DFT results

Compound & Symmetry & System & Method & Remark & Mean atomic volume [A^3/atom] & experimental value \\
\hline
Zr0.5Y0.5B12 & Fm-3m & random solid solution & r2SCAN & - & 8 & - \\
Cs3La(N3)6 & P-1 & - & r2SCAN & - & 18 & volume 19.03 Å³/atom (diffraction) \\
Mn7O12Y & Im-3 & - & r2SCAN & - & 10 & - \\
luzonite Ga0.75Al0.25As & P-43m & - & r2SCAN & - & 23 & - \\
CrS6Sb2 & C2/m & - & r²SCAN+rVV10 & - & 22 & - \\
Bi2FeO6 & P42/mnm & - & r2SCAN & - & 13 & - \\
Ta1−xWx (x = 0.5) & Im-3m & random solid solution & r2SCAN & - & 17 & - \\
rock-salt MgS & - & - & r2SCAN & - & 18 & volume 17.61 Å³/atom (diffraction) \\
Al0.867B0.133N & P63mc & random alloy & r2SCAN & - & 10 & - \\
Mo(S1−xOx)2 (x = 0.372) & R3m & random solid solution & r²SCAN+rVV10 & - & 16 & - \\
NPa & Fm-3m & - & r2SCAN & - & 15 & - \\
GaTe1−xSex (x = 0.75) & P63/mmc & random solid solution & r²SCAN+rVV10 & - & 26 & - \\
NixPd1−xGe (x = 0.5) & Pnma & random solid solution & r2SCAN & - & 15 & - \\
Br2Cl2MnTl2 & C2/m & - & r²SCAN+U+rVV10 & - & 29 & - \\
Ag3Br8In & C2/m & - & r²SCAN+rVV10 & - & 28 & - \\
PdSi1−xSnx (x = 0.75) & Pnma & random solid solution & r2SCAN & - & 18 & - \\
PtxPo1−xS2 (x = 0.943) & P-3m1 & random solid solution & r²SCAN+rVV10 & - & 19 & - \\
Ti2In0.25Ga0.75N & P63/mmc & random solid solution & r2SCAN & - & 13 & - \\
O29V12 & C2/m & - & r2SCAN & - & 12 & - \\
Cl3MoN & P-1 & - & r²SCAN+rVV10 & - & 24 & volume 24.49 Å³/atom (diffraction) \\
C3Fe17Y2 & R-3m & - & r2SCAN & - & 12 & - \\
tetragonal Ge2Lu2O7 & - & - & r2SCAN & - & 13 & volume 12.57 Å³/atom (diffraction) \\
Nb5Ru4Si4 & I4/m & - & r2SCAN & - & 15 & - \\
Sr6YMn0.75Sc0.25(BO3)6 & P-1 & random solid solution & r²SCAN+U & - & 12 & - \\
B0.933Mn0.067N & P63/mmc & random alloy & r²SCAN+rVV10 & The cell didn't keep the structure that is given, since its atoms moved up to 1.2 Å from their sites and it was strained by 9%, so its values are those of a distorted form & 9 & - \\
CoxGa1−xPt3 (x = 0.5) & Pm-3m & random solid solution & r2SCAN & - & 15 & - \\
W1−xMox (x = 0.25) & Im-3m & random solid solution & r2SCAN & - & 16 & - \\
ZnO1−xTex (x = 0.067) & F-43m & random solid solution & r2SCAN & - & 13 & - \\
PdxRh1−xSi (x = 0.5) & Pnma & random solid solution & r2SCAN & - & 14 & - \\
S2I2O11 & P21/c & - & r²SCAN+rVV10 & - & 14 & - \\
Al3Ba3P5 & R-3c & - & r²SCAN+rVV10 & - & 27 & volume 26.99 Å³/atom (200 K, diffraction) \\
O7Si2SrV & Cmcm & - & r²SCAN+U & - & 12 & volume 12.52 Å³/atom (diffraction) \\